First-principles data

Li₃Zn (#225) by MACE-MPA-0 (machine-learned potential) → average volume per atom 16.7 A^3/atom
AgIn (Pm), -1.6% biaxial strain in the (001) plane by SevenNet-l3i5 (machine-learned potential) → average volume per atom 21.5 A^3/atom
zinc-blende ZnS (#216) by Stillinger-Weber (force field) → average volume per atom 19.7 A^3/atom; vs lab value: volume = 19.84 Å³/atom (diffraction)
NbWS₄ (#187), +1.5% biaxial strain in the (0001) plane by GFN1-xTB (tight binding) → average volume per atom 17.2 A^3/atom